Calculated properties

crystal, space group, system, theory, result, experimental value
brannerite-type ZnV2O6, "C2/m, no. 12", -, r2SCAN0, "calculated direct gap Eg,dir 4.654 eV", "smallest direct gap = 2.6 eV (powder, diffuse reflectance)"
Cd1 O6 Se1 Ti1, "P-31c, no. 163", -, DD-RSH-CAM, "calculated direct gap Eg,dir 4.915 eV", -
Zn7S5SeTe, R3m, +0.5% uniaxial strain along [0001], r²SCAN, "calculated direct gap Eg,dir 0.688 eV", -
face-centered cubic Rn, -, -, HSE12+SOC, "calculated direct gap Eg,dir 5.203 eV; optical transition energy (median) 9.421 eV", -
FeSbO4, I41md, -1.2% biaxial strain in the (001) plane, r2SCAN+rVV10, "calculated direct gap Eg,dir 1.444 eV", -
LiTiRhSn, F-43m, -, PBEsol, "calculated direct gap Eg,dir 1.494 eV", -
In3Al2As2Sb3, Cm, +2% biaxial strain in the (001) plane, HSEsol, "calculated direct gap Eg,dir 0.637 eV", -
Mg2 S5 Zn3, "Imm2, no. 44", -0.5% [010] uniaxial strain, GLLB-SC, "calculated direct gap Eg,dir 4.306 eV", -